r2SCAN meta-GGA gives hexagonal RbCrH3 (P63/mmc, #194) a formation energy of -0.16 eV per atom.

r2SCAN meta-GGA gives ZrCuSiAs (P4/nmm) a formation energy of -0.68 eV per atom.

r2SCAN+rVV10 gives orthorhombic lanthanum sulfide (Cmc21, #36) a formation energy of -2.46 eV per atom. As measured, La2S3 (phase not stated) has a formation enthalpy of -306.8 kcal/mol (298 K).

r2SCAN meta-GGA predicts that trigonal LuRh3Pb2 (P-3m1, #164) has a formation energy of -0.40 eV per atom.

r2SCAN meta-GGA gives tetragonal lithium boron nitride (I-42d, #122) a formation energy of -0.56 eV per atom. When Li3BN2 (P42/mnm) is measured, the formation enthalpy is -534.5 kJ/mol, or -0.9233 eV/atom (high-temperature oxide melt drop solution calorimetry).

r2SCAN+rVV10 predicts that monoclinic lithium perchlorate (P21/m, #11) has a formation energy of -0.69 eV per atom. When LiClO4 (Pnma) is measured, the formation enthalpy is -380.74 kJ/mol (298.15 K).

r2SCAN+U gives NiO2 (Pnnm) a formation energy of -0.60 eV per atom.

r2SCAN+rVV10 predicts that monoclinic CaBiI3 (P21/m, #11) has a formation energy of -1.22 eV per atom.

r2SCAN meta-GGA gives tetragonal Sr2CrRuO5 (I4mm, #107) a formation energy of -2.23 eV per atom.

r2SCAN+U predicts that trigonal KVWCl6 (P3, #143) has a formation energy of -1.50 eV per atom.

r2SCAN meta-GGA predicts that ThNiIn (P-62m) has a formation energy of -0.52 eV per atom.

DFT (PBE) gives YRu2Si2 (I4/mmm) a formation energy of -0.90 eV per atom.

DFT (PBE) predicts that hexagonal CuTa2WS6 (P6322, #182) has a formation energy of -0.88 eV per atom.

r2SCAN meta-GGA gives orthorhombic Ni5CuSiAs2 (Amm2, #38) a formation energy of -0.28 eV per atom.

DFT (PBE) predicts that monoclinic Ti3O4 (P21/m, #11) has a formation energy of -2.77 eV per atom.

r2SCAN meta-GGA predicts that tetragonal Na2ZnWO5 (P4/nmm, #129) has a formation energy of -2.10 eV per atom.

HSE06 hybrid DFT predicts that orthorhombic Na2CdSe2 (Ibam, #72) has a formation energy of -0.99 eV per atom.

r2SCAN meta-GGA predicts that MnVO4 (Cmmm) has a formation energy of -2.33 eV per atom.

r2SCAN meta-GGA predicts that Ca6NiZn3 (Immm) has a formation energy of -0.14 eV per atom.

r2SCAN meta-GGA predicts that triclinic Na2WTcO6 (P-1, #2) has a formation energy of -2.06 eV per atom.

r2SCAN+rVV10 predicts that hexagonal Ca3Pu2Pb3 (P63/mcm, #193) has a formation energy of -0.55 eV per atom.

r2SCAN meta-GGA predicts that triclinic AgTcCl6 (P-1, #2) has a formation energy of -0.80 eV per atom.

r2SCAN meta-GGA predicts that monoclinic Tl2HfS3 (C2/m, #12) has a formation energy of -1.17 eV per atom.

r2SCAN meta-GGA gives NaLiGeO3 (Pc) a formation energy of -2.01 eV per atom.

r2SCAN meta-GGA predicts that hexagonal LiAg (P-6m2, #187) has a formation energy of -0.11 eV per atom.

r2SCAN meta-GGA predicts that orthorhombic KTeO3 (Ima2, #46) has a formation energy of -1.41 eV per atom.

r2SCAN meta-GGA gives tetragonal CaP2N4 (I-4, #82) a formation energy of -1.00 eV per atom.

DFT (PBEsol) predicts that YScPdCu (P4/nmm) has a formation energy of -0.55 eV per atom.

r2SCAN+rVV10 gives tetragonal Cu2CdSnTe4 (I-42m, #121) a formation energy of -0.24 eV per atom.

r2SCANh gives trigonal CaGa6N6 (P-3m1, #164) a formation energy of -0.64 eV per atom.

r2SCAN meta-GGA predicts that cubic Sc4ReRu6As6 (Im-3m, #229) has a formation energy of -0.81 eV per atom.

r2SCAN meta-GGA gives theta-alumina a formation energy of -3.30 eV per atom. In the lab, Al2O3 (phase not stated) shows a formation enthalpy of -1676 kJ/mol (298.15 K).